Computed values

Calculations on Na3Hg6Sn4F23 (C2) with r²SCAN yield a cell volume per atom of 17.8 Å³/atom.
Calculations on In2W2O7 (P-1) with r²SCAN yield a calculated density of 6.14 g/cc, a ΔE vs. competing phases of 81 meV per atom and a cohesion energy of 5.61 eV/atom.
Calculations on Pt5CdSb (P4/mmm) with GGA-PBEsol yield a product λ⟨ω²⟩ of EPC constant and mean square phonon frequency of 34 meV² and an ω_ln of 10.1 meV.
Experimentally, CsGaTe2 (C2/c) has a volume of 38.40 Å³/atom (diffraction). Calculations on CsGaTe2 (I4/mcm) with r2SCAN+rVV10 yield a cell volume per atom of 36.5 Å³/atom.
With Boltzmann equation in PET-MAD, on a structure that the potential relaxed and DFT didn't, we obtain for NaLiSeO4 (R-3) (temperature: 300) an average phonon linewidth-to-frequency ratio at 300 K from the Boltzmann transport equation with a machine-learned interatomic potential of 10.5 %.
With the learned potential PET-MAD, at its own relaxed structure and not DFT's, we obtain for Sc2Zr3Se6 (C2/m) a volume of the structure optimised with an ML potential alone of 21.41 Å³/atom, a formation energy after relaxation with a machine-learned potential only of -1.660 eV/atom and a MLIP E_hull (MLIP-relaxed structure) of 95 meV per atom.
Calculations on Zr2CSb2 (P-3m1) with r2SCAN+rVV10 yield a magnetic moment of 0.00 μB/atom.
Calculations on SrCa3Pt (I4mm) with r2SCAN, from the optical spectrum yield a plasma frequency of the conduction electrons of 2.21 eV.